| Crystal | Space group | System | Method | Remark | Result | measured |
|---|---|---|---|---|---|---|
| CoNiAgAl3 | I4/mmm | I4/mmm atomic arrangement with 100% mixed pairs | TM | doubtful: it includes the strain energy of another functional's geometry | formation energy -0.40 eV/atom | - |
| La2Au6Al | P-3m1 | +1.6% [0001] uniaxial strain | DFT (r2SCAN) | doubtful | energy relative to the unstrained cell 1.124 meV/atom | - |
| Co5Ga | Cmmm | spins ferromagnetic | DFT (PBEsol) | - | volume 10.8 Å³/atom | - |
| Cu2SnS3 (dicopper tin trisulfide) | P-3m1 | - | PET-MAD-S 1.6 (machine-learned potential) | - | volume 16.9 Å³/atom | Cu2SnS3 (Cc): volume = 20.11 Å³/atom (diffraction) |
| InSbSSe2 | P3m1 | - | rev-vdW-DF2 | without LO-TO splitting | highest zone-center phonon frequency 218 cm-1 | - |
| V2Pt3 | I4/mmm | - | DFT (PBEsol) | - | volume 14.0 Å³/atom | - |
| Dy2S2Te | I4/mmm | - | DFT (PBEsol) | - | volume 25.4 Å³/atom | - |
| CaPt2AlSn | P4/nmm | - | AM05 | - | density of states within about 0.2 eV of the Fermi level 0.545 states/eV per atom | - |
| AuSn | P6/mmm | - | SCAN+rVV10 | doubtful | density of states within about 0.2 eV of the Fermi level 0.482 states/eV per atom | - |
| Pt6Ag2Zn | Fmmm | under biaxial strain of +1.2% in the (001) plane | DFT (r2SCAN) | - | density of states within about 0.2 eV of the Fermi level 0.860 states/eV per atom; energy relative to the unstrained cell 3.006 meV/atom; mean in-plane stress, positive in tension 2.506 GPa | - |
| HfWSi2C4 | P3m1 | P3m1 atomic arrangement with 10% mixed pairs | PET-OMAD-S (machine-learned potential) | - | volume 12.2 Å³/atom | - |
| ordered Sn0.5Ge0.5S0.5Se1.5 | P3m1 | under biaxial strain of +0.8% in the (0001) plane | BEEF-vdW | - | volume 26.8 Å³/atom | - |
| V4AuAlB2 | P-6m2 | - | hybrid DFT (HSE06) | without LO-TO splitting | highest zone-center phonon frequency 708 cm-1 | - |
| BaRuPF | P4/nmm | -1% uniaxial strain along [100] | PET-MAD-S 1.6 (machine-learned potential) | - | volume 19.5 Å³/atom | - |
| COTe | R3m | at a pressure of 2 GPa | rVV10 | - | volume 22.5 Å³/atom | - |
| Ag5Se2Cl | C2/m | under biaxial strain of +0.8% in the (001) plane | hybrid DFT (HSE06) | - | computed smallest direct gap 2.287 eV; hole mass (harmonic mean over directions) 0.728 m_e; energy relative to the unstrained cell 0.524 meV/atom; mean in-plane stress, positive in tension 0.544 GPa | - |
| SrPdPO6 | P312 | - | TM | - | formation energy -1.71 eV/atom | - |
| C10H22MnN4O16P4 | P-1 | at a pressure of 7.5 GPa | vdW-DF-C09 | - | net magnetic moment 0.09 μB/atom | - |
| argyrodite Li6PO5Br | - | under biaxial strain of +1% in the (001) plane | DFT (r2SCAN) | - | volume 11.0 Å³/atom | - |
| Hf6AlGaN2 | Amm2 | +0.8% uniaxial strain along [001] | DFT (r2SCAN) | - | volume 16.4 Å³/atom | - |
| chalcopyrite silver aluminum selenide | - | - | DFT (PBEsol) | - | computed band gap 1.08 eV | band gap = 2.7 eV (powder, diffuse reflectance) |
| Ba3FeSn2O9 | P-3m1 | at a pressure of 2.5 GPa | DFT (PBEsol) | - | volume 13.2 Å³/atom | - |
| La2CoO4 | Cmce | ferromagnetic | DFT (PBEsol) | - | net magnetic moment 0.23 μB/atom | - |
| Ba7Y3O2 | Cmmm | - | DFT (r2SCAN) | doubtful: it relaxed to a cell whose proportions differ from the given one's by over 8% | density of states within about 0.4 eV of the Fermi level 1.438 states/eV per atom; shear modulus (Hill average) 6.78 GPa; Young's modulus (Hill average) 17.66 GPa; Poisson's ratio (Hill average) 0.303; longitudinal speed of sound in a polycrystal 2.320 km/s; transverse speed of sound in a polycrystal 1.234 km/s | - |